With rVV10, we obtain for cubic rubidium hexabromotellurate an enthalpy of formation of -1.06 eV/atom.

Calculations on AlB2-type YB2 [P6/mmm] with RPBE yield an enthalpy of formation of -0.56 eV/atom.

With DFT-HSE06, we obtain for Cs2ZnGe3Se8 [P212121, no. 19] a lattice constant a of 7.663 Å, a b-axis lattice constant of 13.719 Å and a lattice parameter c of 17.817 Å. Experiment gives it a = 7.576, b = 12.619, c = 17.654 Å (293 K, diffraction, on the paper's own axes).

Calculations on zinc phosphorus trisulfide (Zn2P2S6) [C2/m, no. 12] with optB86b-vdW yield a lattice constant a of 5.962 Å, a b-axis lattice constant of 10.325 Å, a lattice parameter c of 6.739 Å and a lattice parameter β of 107.04 deg. Measurements on it find a = 5.958, b = 10.325, c = 6.765 Å (monoclinic layered, single crystal, single-crystal XRD, on the paper's own axes).

Calculations on 1T-titanium disulfide [P-3m1, no. 164] with revPBE+D3 yield a lattice constant a of 3.333 Å and a lattice parameter c of 5.359 Å. Experiment gives it a = 3.408, c = 5.699 Å (hexagonal layered, powder).

Calculations on chromium(III) sulfate (Cr2(SO4)3) [R-3, no. 148] with vdW-DF3-opt2 yield a lattice constant a of 8.110 Å and a lattice parameter c of 22.066 Å. In experiments on it, a = 8.132, c = 21.943 Å (hexagonal).

With revPBE, we obtain for hardystonite (Ca2ZnSi2O7) an electronic dielectric constant of 3.00.

With DFT (LDA), we obtain for 1T-chromium ditelluride a magnetic moment per atom of 0.78 μB/atom. In experiments on it, the saturation moment per atom is 0.7 μB (magnetisation).